Calculated properties

1. In4PAs2Sb [Pmm2]: LDA atomic volume 27.9 Å³ per atom
2. rutile tin dioxide [P42/mnm], (100) facet, 4.8 Å thick film: PBEsol mean nearest-neighbour (NN) spacing 2.017 angstrom, height difference between the highest and lowest nuclei in the film 4.462 angstrom, shortest interatomic distance d_min 2.011 angstrom
3. Ru2FeSn [Fm-3m], (110) surface, 6.5 Å film: SevenNet-l3i5 (machine-learned potential) surface energy σ 1.63 J/m²
4. tantalum pentoxide (Ta2O5) [Cmmm], (100) facet, 5.8 Å thick film: PBEsol ionisation energy 6.12 eV
5. Cd3ZnSe2Te2 [Cm], (010) facet, 11.1 Å thick film: rSCAN (remark: doubtful: it includes the strain energy of another functional's geometry) surface energy σ 0.27 J/m²
6. linnaeite (tricobalt tetrasulfide), S-site P (P_S), 12.5% P-doped: r2SCAN average DOS within approximately ±0.4 eV of the Fermi level 0.662 states/eV per atom
7. zinc blende ZnS, neutral missing S atom (v_S), 32-atom cell, S-rich growth conditions: PBEsol (remark: doubtful: it includes the strain energy of another functional's geometry) formation energy 3.33 eV
8. Ba3Pb7Ge2 [C2/m]: r2SCAN average distance between Pb and its 12 nearest neighbours 3.571 angstrom, average distance between Ge and its 12 nearest neighbours 3.579 angstrom
9. ordered Mg0.5Zn0.5Te [Pmc21], (110) facet, 7.8 Å thick film: PBE mean nearest-neighbour (NN) spacing 2.650 angstrom, height difference between the highest and lowest nuclei in the film 5.691 angstrom, shortest interatomic distance d_min 2.556 angstrom
10. ReMoW2S8, neutral missing S atom (v_S) (next to 1 Mo, 1 Re and 1 W) in a sheet, 36-atom supercell, elemental reference states: MACE-MPA-0 (machine-learned potential) formation energy 1.98 eV
11. RbKSn2O3 [R-3m]: LDA stiffness matrix element C33 66.64 GPa, stiffness matrix element C44 10.86 GPa, highest phonon frequency at q = 0 for the cell used in the calculation 684.4 cm-1, Poisson's ratio (Voigt–Reuss–Hill average) 0.246, aggregate compressional wave velocity V_P 3.785 km s⁻¹, aggregate shear-wave velocity V_S 2.197 km s⁻¹
12. Ge5SSe2Te2 [Cm], (010) surface, 6.0 Å film: LDA (remark: doubtful: the cell's symmetry or starting geometry may have kept it from a lower structure) ionisation energy 4.98 eV
13. HfSnSe4 [P2/m], 2D sheet, 2 monolayers: LDA average DOS within approximately ±0.2 eV of the Fermi level 0.250 states/eV per atom
14. yttrium niobate (YNbO4) [P21], (100) facet, 10.2 Å thick film: r2SCAN calculated bandgap 3.25 eV; vs experiment: bulk YNbO4 (C2/c): band gap = 4.1 eV (powder, absorption edge and luminescence excitation)
15. TaMoS4, neutral missing Ta atom (v_Ta) in a sheet, 36-atom supercell, elemental reference states: r2SCAN formation energy 7.58 eV
16. TaAs2 [C2/m], (100) surface, 16.2 Å film: PBE E_vac − E_F 4.88 eV
17. SnGe2SiO8 [Pm]: PBEsol static relative permittivity 13.2
18. WMo2CrN4 [P-3m1], Cr-site In (In_Cr), 1 in every 4 substituted: LAK (remark: doubtful: it includes the strain energy of another functional's geometry) ΔE_sub 2.69 eV
19. Ba3Al2Si2 [Immm], neutral Al-on-Si antisite, 35-atom cell: r2SCAN average DOS within approximately ±0.4 eV of the Fermi level 0.473 states/eV per atom
20. ordered AlSe0.5S0.5 [P-6m2], neutral Al-on-Se antisite defect (Al_Se), 32-atom supercell, elemental reference states: r²SCAN+D3(BJ) (remark: doubtful: it includes the strain energy of another functional's geometry) formation energy 4.71 eV
21. BiSbSe3, neutral missing Se atom (v_Se) (next to 3 Bi and 3 Sb) in a sheet, calculated in a cell of 35 atoms: r2SCAN thickness between the outermost atoms 7.274 angstrom, mean outward displacement of first-shell atoms from the defect site -0.060 angstrom, displacement d_max of the most displaced host atom 0.458 angstrom
22. PbZnO2 [P4mm], 2D sheet, 3 monolayers: r²SCAN+rVV10 cleavage energy 0.46 J/m²
23. In5PAs4 [R3m]: r2SCAN ΔE_f -0.38 eV per atom
24. ordered PbSi1.5Ge2.5 [Cm]: PBE atomic volume 25.9 Å³ per atom